DFT results

Task: estimate the r²SCAN result for La2ZnO4 [I4/mmm].
Answer: volume 14.6 Å³/atom

Task: estimate the MS0 result for tetragonal AgMn2InTe4 [I-42m, No. 121] (+0.75% (001) biaxial strain).
Answer: volume 32.3 Å³/atom

Q: What does PET-OMat-S (machine-learned potential) give for tetragonal MnGaGe [P4/nmm, No. 129] (-2.4% (100) biaxial strain)?
A: The volume is 14.8 Å³/atom.

Q: What does PET-OMat-S+D3(BJ) (machine-learned potential) give for monoclinic CuZnScSe3 [Cm, No. 8]?
A: The volume is 23.4 Å³/atom.

Q: What does r²SCAN give for orthorhombic Lu2HfO5 [Cmcm, No. 63]?
A: The volume is 14.8 Å³/atom.

Task: estimate the HSE03 result for orthorhombic Sc3GaN4 [Cmmm, No. 65].
Answer: volume 10.9 Å³/atom

In the lab, unstrained CdGeP2 (I-42d) shows a volume of 22.15 Å³/atom (diffraction).
Q: What does optB88-vdW give for cadmium germanium phosphide chalcopyrite (-0.5% uniaxial deformation along [001])?
A: The volume is 23.5 Å³/atom.

Task: estimate the r2SCAN+D3(BJ) result for orthorhombic In4AlP4As [Imm2, No. 44] (+1.5% (010) biaxial strain).
Answer: volume 25.3 Å³/atom

Q: What does r²SCAN give for monoclinic MgZn5Te2Se4 [Cm, No. 8]?
A: The volume is 25.3 Å³/atom.

Experiment gives unstrained InAs (F-43m) a volume of 27.79 Å³/atom (diffraction).
Q: What does PBEsol give for wurtzite indium arsenide [P6_3mc, No. 186] (+1% uniaxial deformation along [11-20])?
A: The volume is 28.2 Å³/atom.

Task: estimate the PBEsol result for tetragonal Zr4NiCu3 [P4/mmm, No. 123].
Answer: volume 16.5 Å³/atom

Q: What does HSEsol give for tetragonal Ta2CrIr [P4/mmm, No. 123] (4 GPa)?
A: The volume is 14.7 Å³/atom.

Task: estimate the HSE06 result for In2GaAlS4 [I-4].
Answer: volume 25.1 Å³/atom

Task: estimate the r²SCAN result for orthorhombic MnPt5 [Cmmm, No. 65] (-1% (010) biaxial strain).
Answer: volume 15.0 Å³/atom

Task: estimate the SevenNet-0 (machine-learned potential) result for Zn2SeTe [R3m].
Answer: volume 26.6 Å³/atom

Task: estimate the HSE06 result for Cs4AuCl3 [Pm-3m].
Answer: volume 45.3 Å³/atom

Q: What does PBEsol give for monoclinic ZnCdSSe [Cm, No. 8] (-0.5% (001) biaxial strain)?
A: The volume is 23.3 Å³/atom.

Q: What does PBEsol give for monoclinic Ca2Mg2Si3Ge3 [Pm, No. 6]?
A: The volume is 22.8 Å³/atom.

Q: What does vdW-DF-C09 give for Bi2OS2 [P4/nmm] (+3% biaxial strain in the (001) plane)?
A: The volume is 22.6 Å³/atom.

When HfB2 (P6/mmm) is measured, the volume is 9.90 Å³/atom (diffraction).
Q: What does PBEsol give for AlB2-type hafnium diboride [P6/mmm, No. 191]?
A: The volume is 9.7 Å³/atom.

Task: estimate the PBEsol result for cubic Mg3ZnO4 [Pm-3m, No. 221] (5 GPa).
Answer: volume 9.2 Å³/atom

Q: What does PBEsol give for Ba2BiNbO6 [C2/m] (+0.8% uniaxial strain along [001])?
A: The volume is 15.5 Å³/atom.

Q: What does PBEsol give for MgZnGeSeS3 [P1]?
A: The volume is 22.0 Å³/atom.

In experiments on CuGaI4 (I-4), the volume is 35.91 Å³/atom (diffraction).
Task: estimate the PET-MAD-S 1.6 (machine-learned potential) result for monoclinic CuGaI4 [C2, No. 5].
Answer: volume 37.0 Å³/atom